DFT results

Ti2Ni3Cu3 [Pmm2] by r²SCAN → enthalpy of formation -0.26 eV atom⁻¹
orthorhombic perovskite barium plutonate by r²SCAN → enthalpy of formation -3.34 eV atom⁻¹ [observed: formation enthalpy = -1661 kJ/mol (a second-law value, by Knudsen-cell mass spectrometry)]